Computed values

| Crystal | Symmetry | System | experiment | Functional | Volume [A^3/atom] |
|---|---|---|---|---|---|
| ordered PbS0.5Se0.5 | P4/nmm | - | - | rev-vdW-DF2 | 27.9 |
| MgYAuIn | F-43m | - | - | PET-OMat-S (machine-learned potential) | 22.4 |
| GaAlO3 | Cm | -0.5% biaxial strain in the (001) plane | - | SevenNet-l3i5 (machine-learned potential) | 10.2 |
| ordered W0.5Mo0.5Pt | Pmm2 | - | - | MACE-MPA-0 (machine-learned potential) | 15.3 |
| ScGe2TaO6 | Fm-3m | pressurized to 3 GPa | - | GGA-PBE | 12.9 |
| Ti2TaMoSi4 | Pmm2 | - | - | GGA-PBEsol | 14.8 |
| Bi3SbSeTe5 | Cm | - | - | PET-OMat-S (machine-learned potential) | 36.0 |
| GeBi2Sb2Se7 | P3m1 | under biaxial strain of +0.5% in the (0001) plane | - | DFT-LDA | 25.6 |
| delta′-dititanium nitride | I4_1/amd | under biaxial strain of -0.8% in the (001) plane | unstrained Ti2N (I41/amd): volume = 12.58 Å³/atom (diffraction) | GFN1-xTB (tight binding) | 12.2 |
| AgPbFeF6 | P-31c | - | - | PBE+U | 16.6 |
| MgAg4Sn | F-43m | - | - | SevenNet-0 (machine-learned potential) | 20.5 |
| Ge3Sb4 | P63/m | - | - | PET-OMat-S (machine-learned potential) | 34.1 |